With DD-r2SCANH, we obtain for barium platinate (P6_3/mmc) a calculated VBM–CBM gap of 4.26 eV. With DFT (LDA), we obtain for wolframite indium orthoniobate (ε_[010] = +1.5%, uniaxial) (remark: doubtful) a conduction-band effective mass of 1.09 m_e. With DFT-r2SCAN, we obtain for CrPt4Ni3 (I4/mmm) (ε_[001] = -1.2%, uniaxial) (remark: doubtful) an orbital moment of the most magnetic element of 0.013 μ_B, an elastic strain energy of 1.212 meV per atom and a uniaxial normal stress (compression negative) of -2.350 GPa. Calculations on ZrPd6Ga (Amm2) (under biaxial strain of +1.5% in the (001) plane) with HISS yield a density of states within about 0.4 eV of the Fermi energy of 0.186 states/eV per atom. With MS-B86bl, we obtain for bismuth manganese trioxide (R3m) a calculated VBM–CBM gap of 0.00 eV. In the lab, BiMnO3 (monoclinic distorted perovskite, C2/c) shows a band gap of 0.9 eV (powder, soft X-ray emission and absorption). Calculations on TaCoNi2 (P4/mmm) with DFT-r2SCAN yield a lattice parameter along the a axis of 3.565 Å, a unit cell dimension c of 3.734 Å, a D_calc of 12.50 g/cm3 and an average nearest-neighbour interatomic distance of 2.521 Å. With DFT-HSE06, we obtain for Cs3RbSe2 (Fmmm) a mean atomic volume of 48.8 Å³/atom. Calculations on In5Ga2N7 (R3m) with MACE-MPA-0 (machine-learned potential) yield a lowest zone-center optical phonon frequency (negative if imaginary) of 40.40 cm⁻¹. Calculations on SrMg5Bi4 (P-3m1) with vdW-DF-cx (remark: doubtful: it includes the strain energy of another functional's geometry) yield a formation energy from the elements of -0.45 eV atom⁻¹. With DFT-PBEsol, we obtain for SC16 gallium monoarsenide (biaxially strained by +2.4% in the (001) plane, cell otherwise fixed) an elastic strain energy of 11.31 meV per atom and an average in-plane stress (tensile positive) of 3.456 GPa. Calculations on Ga3B5N5P3 (P3m1) with MACE-MPA-0 (machine-learned potential) (remark: doubtful: it includes the strain energy of another functional's geometry) yield a formation energy from the elements of 0.03 eV atom⁻¹. With DFT-PBEsol, we obtain for InMn2Rh3 (P4/mmm) (ε_[001] = +1.6%, uniaxial) a mean atomic volume of 14.4 Å³/atom. Calculations on SnSi7C2 (Cm) with mBEEF yield a calculated VBM–CBM gap of 0.00 eV. With DFT-r2SCAN, we obtain for HfMoN2 (P-6m2) (at 12 gigapascals) a calculated VBM–CBM gap of 0.00 eV. With AM05, we obtain for BaMg2Au3 (P4/mmm) (remark: doubtful) a density of states within about 0.2 eV of the Fermi energy of 0.418 states/eV per atom. Calculations on InGaAl3P5 (R3m) (under biaxial strain of +3.6% in the (0001) plane) with GFN1-xTB (tight binding) yield an elastic strain energy of 23.68 meV per atom and an average in-plane stress (tensile positive) of 4.430 GPa. With PET-MAD-S 1.6 (machine-learned potential), we obtain for Si3As4 (P-43m) (remark: without LO-TO splitting) a highest phonon wavenumber at q = 0 (without LO–TO splitting) of 434 cm⁻¹. With DFT-HSE06, we obtain for Sr3MgFe2O9 (P3m1) a D_calc of 5.324 g/cm3, an average nearest-neighbour interatomic distance of 2.009 Å, a lattice parameter along the a axis of 5.413 Å, a unit cell dimension c of 6.672 Å and a mean bond length between the Sr site and its 12 nearest neighbours of 2.714 Å. With rev-vdW-DF2, we obtain for PtNO2F6 (Cmmm) (at 8 gigapascals) a mean atomic volume of 10.8 Å³/atom. With DFT-PBEsol, we obtain for Cs6H4ClF (C2/m) a mean atomic volume of 31.6 Å³/atom. With r2SCAN+D3(BJ), we obtain for Hf3TaS2Se4Te2 (P3m1) a mean atomic volume of 24.8 Å³/atom. With DFT-PBEsol, we obtain for GdAgOSe (P4/nmm) an elastic Debye temperature θD of 276.1 K. With DFT-PBEsol, we obtain for In3GaAs2Sb2 (Pm) a density of states within about 0.2 eV of the Fermi energy of 0.076 states/eV per atom. Calculations on NCl (P-1) with DFT-HSE06 yield a calculated VBM–CBM gap of 4.51 eV. Calculations on CdZn2O3 (I-4m2) with DFT-r2SCAN yield a formation energy from the elements of -1.47 eV atom⁻¹. With DFT-PBEsol, we obtain for CoFe (Cmme) (sheared by +1.12% between the [010] and [100] axes) a density of states within about 0.2 eV of the Fermi energy of 1.135 states/eV per atom, a ⟨vF⟩ of 2.704 10⁵ m/s, a spin polarisation in the vicinity of the Fermi level of -58.69 %, a maximum spin magnetic moment on a single atom of 2.414 μ_B, an elastic strain energy of 0.622 meV per atom and a tangential stress of 1.574 GPa. As measured, unstrained CoFe (Pm-3m) has an ordered moment of 2.9 μB (for Fe, ordered alloy, neutron diffraction and magnetometer). Calculations on V2Al (I4/mmm) with DFT-HSE06 yield a calculated VBM–CBM gap of 0.00 eV. With DFT-HSE06, we obtain for FeCo2Ni (I-4m2) (under biaxial strain of +1.6% in the (001) plane) a density of states within about 0.2 eV of the Fermi energy of 0.305 states/eV per atom, a spin polarisation in the vicinity of the Fermi level of -34.08 % and a maximum spin magnetic moment on a single atom of 3.270 μ_B. Calculations on Cd2Zn2SeTe3 (Pmm2) with DFT-r2SCAN yield a mean atomic volume of 30.2 Å³/atom. With DFT-PBEsol, we obtain for MgCuZn2O4 (I-42m) (on the lattice of MgCdZn2O4) an average nearest-neighbour interatomic distance of 2.023 Å and a mean bond length between the Cu site and its 4 nearest neighbours of 2.030 Å. With DFT-r2SCAN, we obtain for Ga2AlB2N5 (R3m) an onset energy of strong light absorption (abs. coeff. 10/μm) of 4.979 eV, a reflectivity at 589 nm of 14.95 %, a real refractive index (589 nm) of 2.261, an optical extinction coefficient at a wavelength of 589 nm of 0.000, a real refractive index (193 nm) of 2.786 and an optical extinction coefficient at a wavelength of 193 nm of 0.563. Calculations on In8P3Sb5 (P3m1) with DFT-PBEsol yield a calculated VBM–CBM gap of 0.00 eV.